- Hf3Si3N8 (C2): MACE-MPA-0 (machine-learned potential) bulk modulus B_0 167 GPa
- orthorhombic ZnGeN2, -1.5% (001) biaxial strain: PBEsol lattice parameter along the a axis 5.362 angstrom, b-axis length 6.313 angstrom, c lattice constant 5.227 angstrom, volumetric mass density 6.232 g/cm³, mean distance to the closest neighbouring atom 1.885 angstrom, d_min(Ge–first shell) 1.846 angstrom [experiment: ZnGeN2 (Pna21): a = 5.467, b = 6.446, c = 5.191 Å (powder XRD, on the paper's own axes)]
- Al2TaTi (Amm2): PET-MAD-S 1.6 (machine-learned potential) (remark: without LO-TO splitting) highest optical phonon frequency at Γ 328 cm-1
- WPt3SSe7 (P3m1): rev-vdW-DF2 electronic density of states near the Fermi level (within about 0.4 eV) 0.332 states/eV per atom
- PdCuSn8 (C222): PET-MAD-S 1.6 (machine-learned potential) Hill-averaged shear modulus G_H 14.77 GPa, aggregate Young's modulus Y (VRH) 40.63 GPa
- CoIrBi2O6 (P4mm): revPBE magnetic moment per atom 0.33 μB per atom
- VHf2C3 (P-3m1): PBEsol electronic density of states near the Fermi level (within about 0.2 eV) 0.385 states/eV per atom
- Be3Cd3SSe5 (P3m1): PBE ΔH_f -0.61 eV/atom